Calculated properties

compound  space group  case  experiment  theory  remark  result
double perovskite Ba2ScSbO6  -  (001)-plane biaxial strain: +1.5%  -  r2SCAN meta-GGA  -  E_strain 5.804 meV/atom; average in-plane normal stress (+ tensile, − compressive) 4.318 GPa
ordered Mo1.5W0.5IrNi  Fmm2, No. 42  -  -  MACE-MPA-0 (machine-learned potential)  -  average volume per atom 14.1 Å^3/atom
ordered In0.8Ga0.2P0.6As0.4  Imm2, No. 44  -  -  HSE06 hybrid DFT  -  calculated minimum direct band gap 0.956 eV; direction-averaged hole mass mh (harmonic mean) 0.150 mₑ
ScVO4  P2/c  at 6 GPa  ScVO4 (I41/amd) at ambient pressure: optical gap = 3.49 eV (77 K, lowest band of the luminescence excitation spectrum)  HSE06 hybrid DFT  -  calculated electronic band gap 3.36 eV
ZnAl2SiN4  I-42m, No. 121  -  -  optB88-vdW  -  calculated electronic band gap 3.48 eV
AuCoPd2As2  P-4m2, No. 115  -  -  r2SCAN meta-GGA  -  density of states N(E) averaged over approximately EF ± 0.2 eV 0.442 states/eV per atom; spin polarisation near the Fermi level 28.25 %; largest local spin magnetic moment μ_spin 1.682 μB
LuFCl2  C2/c, No. 15  under 12 GPa pressure  -  DSH  -  calculated minimum direct band gap 7.803 eV
ZnAlB4  P6/mmm, No. 191  -  -  HSE06 hybrid DFT  -  calculated electronic band gap 0.00 eV
ordered Ba0.5Ca0.5InN  Imma, No. 74  -  -  r2SCAN meta-GGA  -  calculated electronic band gap 0.00 eV
Ti2GaN  R-3m, No. 166  under 10 GPa pressure  -  rev-vdW-DF2  -  average volume per atom 12.3 Å^3/atom
SAt  P-1  on the lattice of SeAt  -  PET-MAD-S 1.6+D3(BJ) (machine-learned potential)  doubtful: it relaxed to a cell whose proportions differ from the given one's by over 8%; without LO-TO splitting  maximum zone-center phonon frequency (no LO-TO splitting) 419 1/cm
In3Al3NP5  P3m1  +1% uniaxial strain along [1-100]  -  r2SCAN meta-GGA  -  cell length a 3.941 Å; c-axis length 19.23 Å; theoretical density 3.841 g/cm^3; ⟨dNN⟩ 2.341 Å; d_min(N–first shell) 2.169 Å; longest center-to-vertex distance in the N coordination polyhedron 2.352 Å
AgCd2AlSe4  I-42m, No. 121  -  -  OFR2  -  average volume per atom 26.1 Å^3/atom
B2NP  P-4m2, No. 115  (001)-plane biaxial strain: +1%  -  AK13  -  calculated minimum direct band gap 1.343 eV
ordered AuGaSe1.5Te0.5  C2, No. 5  -  -  HSE06 hybrid DFT  -  average volume per atom 26.1 Å^3/atom
Sc2ZnSnO6  R3, No. 146  uniaxial ε_[0001] = +2%, ε⊥ = 0  -  evGW0@r2SCAN  -  calculated minimum direct band gap 5.232 eV